Computed values

Ba2YInSe5 (Cmc21)
functional: vdW-DF3-opt2
volume: 29.4 Å³/atom
expt.: volume 29.37 Å³/atom (153 K, diffraction)

anatase titanium(IV) oxide (I41/amd)
functional: HSEsol
lattice constant a: 3.740 Å
lattice constant c: 9.498 Å
expt.: a = 3.784, c = 9.515 Å (anatase)

rock-salt magnesium monosulfide
functional: AM05
elastic constant C33: 149 GPa
elastic constant C44: 54.2 GPa
elastic constant C66: 54.2 GPa

spinel zinc cobaltite
functional: rVV10
volume: 9.8 Å³/atom